Computed values

At the PET-OMAD-S (machine-learned potential) level, In₂GaAlN₄ (P3m1, trigonal) (under biaxial strain of +1% in the (112̄0) plane) shows an energy relative to the unstrained cell of 2.412 meV/atom and a mean in-plane stress, positive in tension of 2.897 GPa.

At the LDA level, Ni2CuIn3 (Cmmm) (on the lattice of Ni2AuIn3) shows a density of states within about 0.2 eV of the Fermi level of 0.487 states/eV per atom.

Experiment gives unstrained LaAlO3 (amorphous) a band gap of 5.6 eV. At the SCAN level, cubic LaAlO₃ (Pm3̄m, cubic) (under biaxial strain of +1.5% in the (110) plane) shows a computed band gap of 3.82 eV.

According to rSCAN, CrVO4 (Cmmm) (started as P2/m) (remark: doubtful: it includes the strain energy of another functional's geometry) has an energy of formation of -2.44 eV per atom.

At the BLYP+D3 level, a freestanding sheet of Sb₂S₃ (-2% equibiaxial in-plane strain) shows an ionization potential of 5.85 eV.

At the PBE0@PBE level, Ge₃N₄ (I4̄3d, cubic) shows a computed smallest direct gap of 3.748 eV.

At the WC level, D03 Cu₃Al shows a density of states within about 0.2 eV of the Fermi level of 0.277 states/eV per atom and a mean Fermi velocity of 11.60 10⁵ m/s.

As measured, SrHfO3 (Pm-3m) has a = 4.08 Å (E2_1 (perovskite type)). As measured, SrHfO3 (perovskite) has a density of 7.74 g/cm³ (from unit-cell volume). According to GGA-PBEsol, cubic SrHfO₃ has a density of 7.591 g/cm³, a mean distance to the nearest neighbour of 2.218 Å, a lattice constant a of 4.096 Å and a mean distance from the Hf site to its 6 nearest neighbours of 2.048 Å.

According to GGA-PBEsol, MnFe₂Pt₃Ni₆ (Pmm2, orthorhombic) has an energy of formation of -0.17 eV per atom.

According to MACE-MPA-0 (machine-learned potential), AlNbO₄ (P2₁/c, monoclinic) has a lowest optical phonon at the zone centre (negative if imaginary) of -210.8 cm⁻¹.

According to SevenNet-l3i5 (machine-learned potential), Ti3NbCo8 (R3m) has an elastic constant C44 of 56.25 GPa, a Poisson's ratio (Hill average) of 0.346, a longitudinal speed of sound in a polycrystal of 5.818 km/s, a transverse speed of sound in a polycrystal of 2.820 km/s and an elastic Debye temperature of 407.9 K.

According to rSCAN, TlAlF4 (C2/c) (remark: doubtful: it includes the strain energy of another functional's geometry) has an energy relative to the I4/mcm structure of -4.52 meV/atom.

According to EAM (force field), W₂CoPt (Pmm2, orthorhombic) has a volume of 15.4 Å³ per atom.

According to EAM (force field), PtAg₂Cu₃ (P4mm, tetragonal) (remark: doubtful: it relaxed to a cell whose proportions differ from the given one's by over 8%) has a shear modulus (Hill average) of 38.98 GPa, a Young's modulus (Hill average) of 105.9 GPa, an elastic constant C11 of 191.0 GPa, an elastic constant C12 of 79.42 GPa, an elastic constant C13 of 110.5 GPa and an elastic constant C33 of 144.0 GPa.

According to r2SCAN+D4, Na₂NBr (P6̄m2, hexagonal) has a density of states within about 0.2 eV of the Fermi level of 0.307 states/eV per atom.

According to GGA-PBEsol, MgCdCo₂O₄ (R3m, rhombohedral) has a density of states within about 0.2 eV of the Fermi level of 0.562 states/eV per atom, a spin polarisation near the Fermi level of -77.33 % and a largest spin moment on one atom of 2.463 μB.

At the PET-OMat-S (machine-learned potential) level, Mo₂PtNi (Pmmm, orthorhombic) (remark: without LO-TO splitting) shows a top optical phonon of 224 cm⁻¹.

According to r²SCAN, NaSn₃ (Pm3̄m, cubic) ([001] axis strained uniaxially by +1.2%) has a volume of 26.2 Å³ per atom.

At the LDA level, AgGaSeTe (Cm, monoclinic) shows a computed band gap of 0.00 eV.

According to AM05, MgCd2ZnO4 (P3m1) (-1% biaxial strain in the (11-20) plane) has a mean electron mass of 0.12 electron masses.

At the vdW-DF2 level, ordered Sn₀.₇₅Ge₀.₂₅O₂ (C2/m, monoclinic) shows a volume of 13.0 Å³ per atom.

According to MACE-MPA-0 (machine-learned potential), Ta₂Si₃C₅ (P3m1, trigonal) has a volume of 11.9 Å³ per atom.

At the GGA-PBE level, MgSi₂ (P3̄m1, trigonal) (remark: without LO-TO splitting) shows a top optical phonon of 431 cm⁻¹.

According to LDA, TiIrO₄ (I4̄m2, tetragonal) has a density of states within about 0.2 eV of the Fermi level of 0.619 states/eV per atom.

According to TPSS, Sn2PbSi (P-4m2) has a volume of 33.2 Å³ per atom.

According to vdW-DF-C09, TaRu₂Al (P4/mmm, tetragonal) has an energy of formation of -0.64 eV per atom.

According to Tersoff (force field), Si₇C (C2/m, monoclinic) (under biaxial strain of +2.25% in the (001) plane) has an energy relative to the unstrained cell of 11.20 meV/atom and a mean in-plane stress, positive in tension of 4.570 GPa.

At the GGA-PBEsol level, NiCoO2 (R-3m) (on the lattice of PdCoO2) shows a largest spin moment on one atom of 0.007 μB.

As measured, CuSbS2 (Pnma) has a formation enthalpy of -127 kJ/mol, or -0.329 eV per atom (at 298 K, by electromotive force measurements). According to r²SCAN, CuSbS₂ (R3m, rhombohedral) has an energy of formation of -0.05 eV per atom.

According to SevenNet-l3i5 (machine-learned potential), Zr2HfCN2 (I4/mmm) (remark: without LO-TO splitting) has a top optical phonon of 577 cm⁻¹.

According to LDA, CoAuSe₄ (P2₁/c, monoclinic) (under biaxial strain of -2% in the (001) plane) has a computed band gap of 0.00 eV.

At the GGA-PBEsol level, ordered Sn₀.₃₇₅Si₀.₆₂₅ (Cmm2, orthorhombic) ([100] axis strained uniaxially by -1%) shows a volume of 24.7 Å³ per atom.